- monoclinic Al2AsN in Cm: DFT-r2SCAN unit-cell parameter a 12.89 Å, b 3.559 Å, length of lattice vector c 6.117 Å, crystallographic density D_x 3.797 g/cc, mean nearest-neighbour distance 2.050 Å, angle β between the conventional lattice vectors a and c 117.1 degrees
- tetragonal AlInP2 in P-4m2, Ge_P, dopant: Ge, 12.5%: DFT-PBE unit-cell parameter a 4.048 Å, length of lattice vector c 5.823 Å, average nearest-neighbor distance at the 4-coordinate dopant site 2.546 Å, change in cell volume per atom 1.918 %
- rhombohedral H3InMn in R3m, Fe_Mn, dopant: Fe, 25%: DFT-PBEsol unit-cell parameter a 4.729 Å, length of lattice vector c 6.150 Å, average nearest-neighbor distance at the 6-coordinate dopant site 1.697 Å, change in cell volume per atom -0.518 %
- tetragonal CuNaO in I4/mmm: DFT-PBEsol unit-cell parameter a 8.750 Å, length of lattice vector c 4.691 Å; vs expt.: a = 8.861, c = 4.666 Å (diffraction)
- orthorhombic AsBInP in Pmn21: DFT-PBEsol unit-cell parameter a 3.691 Å, b 7.598 Å, length of lattice vector c 5.325 Å, crystallographic density D_x 5.149 g/cc, mean nearest-neighbour distance 2.125 Å, smallest interatomic separation 1.952 Å
- trigonal Cd2SSe in P3m1, I_Se (site 2 of 3), dopant: I, 16.7%: DFT-r2SCAN unit-cell parameter a 4.254 Å, length of lattice vector c 21.48 Å, average nearest-neighbor distance at the 4-coordinate dopant site 3.089 Å, change in cell volume per atom 3.393 %
- trigonal GaIn3Se2Te2 in P3m1: PBE+D3(BJ) unit-cell parameter a 4.123 Å, length of lattice vector c 16.79 Å
- NbSnS4 in P-3m1: PBE+D3(BJ) unit-cell parameter a 3.503 Å, length of lattice vector c 11.47 Å